Computed values

Compound & Space group & System & Theory & Result & observed \\
\hline
rhombohedral ScAlIn$_{2}$O$_{6}$ & R3, rhombohedral & Sn$_{\mathrm{Al}}$, 1 in 4 & GGA-PBEsol & lattice constant a 5.350 Å; lattice constant c 14.14 Å; mean distance from the doped site to its 6 nearest neighbours 2.096 Å; change in volume per atom 3.397 % & - \\
Ta$_{2}$C & - & (10$\bar{1}$0) surface slab, about 8 Å thick & GGA-PBEsol & lattice constant a 3.095 Å; lattice constant b 4.921 Å; mean distance to the nearest neighbour 2.135 Å; height between the outermost atoms 6.695 Å & - \\
hexagonal TiSiC$_{2}$ & P6$_{3}$mc, hexagonal & - & GGA-PBE & lattice constant a 3.193 Å; lattice constant c 10.72 Å; density 3.507 g/cm³; mean distance to the nearest neighbour 1.940 Å; shortest distance between two atoms 1.912 Å & - \\
trigonal CoNiCu & P3m1, trigonal & - & DFT-LDA & lattice constant a 2.435 Å; lattice constant c 6.026 Å & - \\
trigonal ordered WS$_{0.75}$Se$_{1.25}$ & P3m1, trigonal & Bi$_{\mathrm{Se}}$ (site 3 of 5), 1 in 15 & r2SCAN+D3(BJ) & lattice constant a 3.248 Å; lattice constant c 26.02 Å; mean distance from the doped site to its 3 nearest neighbours 2.872 Å; change in volume per atom 1.407 % & - \\
hexagonal TaMoS$_{4}$ & P$\bar{6}$m2, hexagonal & under +1% of biaxial strain in the (0001) plane & PBE+D3(BJ) & lattice constant a 3.260 Å; lattice constant c 11.98 Å & - \\
triclinic InGa$_{2}$Al$_{3}$As$_{2}$P$_{4}$ & P1, triclinic & - & GGA-PBEsol & lattice constant a 6.831 Å; lattice constant b 6.851 Å; lattice constant c 6.853 Å & - \\
alpha-LiGaO$_{2}$ & R$\bar{3}$m, rhombohedral & - & DFT-LDA & lattice constant a 2.877 Å; lattice constant c 14.15 Å; density 5.338 g/cm³; mean distance to the nearest neighbour 2.008 Å; shortest distance between two atoms 1.977 Å & a = 2.911, c = 14.47 Å (α, trigonal); LiGaO2 (orthorhombic, class 2mm, Pna21): density = 4.19 g/cm³ \\
rhombohedral HfNbCN & R3m, rhombohedral & S$_{\mathrm{N}}$, 1 in 7 & r²SCAN & lattice constant a 3.217 Å; lattice constant c 15.91 Å; mean distance from the doped site to its 6 nearest neighbours 2.473 Å; change in volume per atom 3.568 % & - \\
rhombohedral ordered Mg$_{0.6}$Zn$_{0.4}$O & R$\bar{3}$m, rhombohedral & Cu$_{\mathrm{Mg}}$ (site 2 of 2), 1 in 12 & GGA-PBE & lattice constant a 3.032 Å; lattice constant c 37.10 Å; mean distance from the doped site to its 6 nearest neighbours 2.167 Å; change in volume per atom 0.088 % & - \\
trigonal ordered Ga$_{0.5}$Al$_{0.5}$As$_{0.5}$Sb$_{0.5}$ & P3m1, trigonal & under -2% of biaxial strain in the (0001) plane (on the ordered crystal's own axes) & DFT-LDA & lattice constant a 4.034 Å; lattice constant c 6.883 Å & - \\
galaxite (MnAl$_{2}$O$_{4}$) & - & Fe$_{\mathrm{Mn}}$, 1 in 8 & r²SCAN & lattice constant a 8.182 Å; mean distance from the doped site to its 4 nearest neighbours 1.980 Å; change in volume per atom -0.252 % & - \\
hexagonal MgS & P6$_{3}$mc, hexagonal & - & DFT-LDA & lattice constant a 3.973 Å; lattice constant c 12.85 Å; density 2.132 g/cm³; mean distance to the nearest neighbour 2.423 Å; shortest distance between two atoms 2.421 Å & MgS (Fm-3m): density = 2.66 g/cm³ (calculated from X-ray cell) \\
TaWN2 & Pmm2 & C substituting for N (next to 2 Ta and 4 W), 8.33% C & r²SCAN & lattice constant a 2.872 Å; lattice constant b 8.714 Å; lattice constant c 5.028 Å; mean distance from the doped site to its 6 nearest neighbours 2.192 Å; change in volume per atom 0.209 % & - \\
GeSi9 & Cm & Ga substituting for Si (site 6 of 9), 1 in 27 & GGA-PBE & lattice constant a 12.91 Å; lattice constant b 3.885 Å; lattice constant c 9.524 Å; mean distance from the doped site to its 4 nearest neighbours 2.408 Å; change in volume per atom 0.532 % & - \\
trigonal ordered In$_{0.5}$Ga$_{0.5}$Se$_{0.75}$Te$_{0.25}$ & P3m1, trigonal & Cd$_{\mathrm{Ga}}$ (next to 1 In and 3 Se), 1 in 8 & PBE+D3(BJ) & lattice constant a 4.016 Å; lattice constant c 16.13 Å; mean distance from the doped site to its 4 nearest neighbours 2.677 Å; change in volume per atom -0.059 % & - \\
orthorhombic Al$_{2}$NP & C222, orthorhombic & under +0.8% of biaxial strain in the (110) plane (on the ordered crystal's own axes) & GGA-PBE & lattice constant a 4.918 Å; lattice constant b 4.993 Å; lattice constant c 4.954 Å & - \\
InCo3BiS2 & R-3m & Sn substituting for Bi, 1 in 4 & GGA-PBEsol & lattice constant a 5.314 Å; lattice constant c 13.27 Å; mean distance from the doped site to its 8 nearest neighbours 2.688 Å; change in volume per atom -0.982 % & - \\
tetragonal YSc$_{2}$InN$_{4}$ & I$\bar{4}$m2, tetragonal & - & GGA-PBE & lattice constant a 4.674 Å; lattice constant c 9.328 Å; density 5.698 g/cm³; mean distance to the nearest neighbour 2.260 Å; shortest distance between two atoms 2.217 Å & - \\
KBiS2 & R-3m & Cl substituting for S, 1 in 14 & GGA-PBE & lattice constant a 4.233 Å; lattice constant c 22.00 Å; mean distance from the doped site to its 6 nearest neighbours 3.168 Å; change in volume per atom 2.255 % & - \\
trigonal Sn$_{6}$C$_{5}$Ge & P3m1, trigonal & - & r2SCAN+rVV10 & lattice constant a 3.650 Å; lattice constant c 18.36 Å & - \\
rhombohedral ReRu & R$\bar{3}$m, rhombohedral & - & GGA-PBEsol & lattice constant a 2.705 Å; lattice constant c 13.25 Å; density 17.04 g/cm³; mean distance to the nearest neighbour 2.704 Å; shortest distance between two atoms 2.704 Å & - \\
BaPbSSe & R3m & - & GGA-PBE & lattice constant a 4.502 Å; lattice constant c 21.87 Å & - \\
rhombohedral BaSr$_{2}$P$_{2}$O$_{8}$ & R$\bar{3}$m, rhombohedral & - & GGA-PBE & lattice constant a 5.520 Å; lattice constant c 20.50 Å & - \\
orthorhombic ordered Pt$_{5}$InAs$_{0.5}$P$_{0.5}$ & Pmmm, orthorhombic & Ga$_{\mathrm{Pt}}$ (site 5 of 5), 5% Ga & DFT-LDA & lattice constant a 3.942 Å; lattice constant b 7.008 Å; lattice constant c 7.967 Å; mean distance from the doped site to its 12 nearest neighbours 2.823 Å; change in volume per atom 0.462 % & - \\
monoclinic YAl$_{3}$N$_{4}$ & Cm, monoclinic & - & GGA-PBEsol & lattice constant a 21.47 Å; lattice constant b 3.252 Å; lattice constant c 5.735 Å; β of the conventional cell 105.3 ° & - \\
B20 NiSi & - & Ge$_{\mathrm{Si}}$, 6.25% Ge & GGA-PBEsol & lattice constant a 4.482 Å; mean distance from the doped site to its 7 nearest neighbours 2.456 Å; change in volume per atom 0.835 % & - \\
rhombohedral In$_{2}$CTe & R3m, rhombohedral & N$_{\mathrm{C}}$, 1 in 7 & GGA-PBE & lattice constant a 4.022 Å; lattice constant c 22.11 Å; mean distance from the doped site to its 4 nearest neighbours 2.335 Å; change in volume per atom 0.503 % & - \\
löllingite (FeAs$_{2}$) & - & - & GGA-PBE & lattice constant a 5.308 Å; lattice constant b 5.992 Å; lattice constant c 2.886 Å; density 7.443 g/cm³; mean distance to the nearest neighbour 2.361 Å; shortest distance between two atoms 2.361 Å & a = 5.3, b = 5.984, c = 2.882 Å (diffraction, on the paper's own axes), density = 7.477 g/cm³ (loellingite, X-ray density) \\
rhombohedral Zr$_{3}$CN & R3c, rhombohedral & - & GGA-PBE & lattice constant a 5.707 Å; lattice constant c 15.95 Å; density 6.635 g/cm³; mean distance to the nearest neighbour 2.284 Å; mean distance from N to its 6 nearest neighbours 2.306 Å & - \\
YZnPO & R-3m & - & GGA-PBEsol & lattice constant a 3.848 Å; lattice constant c 29.99 Å; density 5.213 g/cm³; mean distance to the nearest neighbour 2.295 Å; shortest distance between two atoms 2.237 Å & a = 3.883 Å \\
rhombohedral GeSb$_{2}$Se$_{2}$Te$_{2}$ & R3m, rhombohedral & As$_{\mathrm{Se}}$ (3-fold site), 12.5% As & r2SCAN+rVV10 & lattice constant a 4.096 Å; lattice constant c 40.68 Å; mean distance from the doped site to its 3 nearest neighbours 2.760 Å; change in volume per atom -1.059 % & - \\